DFT results

Mo₂CoNi [I4/mmm] by LDA → net magnetic moment 0.00 μB/atom
quaternary Heusler MnRhCoSn [F4̄3m] by PBEsol → net magnetic moment 1.25 μB/atom; vs measured: saturation moment per atom = 1.208 μB (5 K, SQUID magnetometry)
MnPt2Al, (110) film, about 12 Å thick, with In for the outermost Al by LDA → net magnetic moment 1.05 μB/atom
Fe₅Pd [P2/m] by TM → net magnetic moment 2.31 μB/atom
Mn₅ZnGa₂ [I4/mmm] by HSE12 → net magnetic moment 2.30 μB/atom
UAsS [P4/nmm], (001) surface, 7.9 Å film by rVV10 → net magnetic moment 0.85 μB/atom
MnNiSn (110) surface [F4̄3m], t_film = 8.2 Å by HSE06 → net magnetic moment 1.48 μB/atom
Ca₂CuFeO₃S (100) surface [P4/nmm], t_film = 5.6 Å by HISS (remark: doubtful: the run may have ended in a false, metastable or unconverged electronic or spin state) → net magnetic moment 0.56 μB/atom